HSE06 predicts that PtAuCuIn (space group #22) has an atomic volume of 16 A^3/atom.

HISS gives RuTi2 (space group I4/mmm) an atomic volume of 15 A^3/atom.

PET-OMat-S+D3(BJ) (machine-learned potential) predicts that BaS₃ (space group #41) has an atomic volume of 28 A^3/atom. In experiments on BaS3 (P21212), the volume is 24.16 Å³/atom (diffraction).

rev-vdW-DF2 predicts that BaHfS₃ (space group #12) has an atomic volume of 25 A^3/atom.

SevenNet-l3i5 (machine-learned potential) gives Ti₅In (space group #189) (-1% biaxial strain in the (0001) plane) an atomic volume of 18 A^3/atom.

HSE06 gives HfAl₅ (space group #65) an atomic volume of 17 A^3/atom.

LDA predicts that InSbGeTe₄ (space group #160) (+2% biaxial strain in the (0001) plane) has an atomic volume of 29 A^3/atom.

PBEsol gives CsRb₂P (space group #225) an atomic volume of 36 A^3/atom.

r2SCAN+SOC gives In₂Al₃As₅ (space group #119) (at 4 GPa) an atomic volume of 24 A^3/atom.

r2SCAN predicts that CuHfSn (space group P63mc) has an atomic volume of 18 A^3/atom.

r2SCAN gives Na₃Pd (space group #139) an atomic volume of 23 A^3/atom.

vdW-DF-cx gives HfZrCSe (space group #160) an atomic volume of 16 A^3/atom.

PET-OMAD-S (machine-learned potential) predicts that Na2ScGaS4 (space group I-4) has an atomic volume of 24 A^3/atom.

HSE06 gives TaAlCu₄ (space group #216) an atomic volume of 13 A^3/atom.

PBEsol gives InAlGaP₃ (space group #9) an atomic volume of 22 A^3/atom.

LDA gives Mg₃GeC₂N₆ (space group #12) an atomic volume of 11 A^3/atom.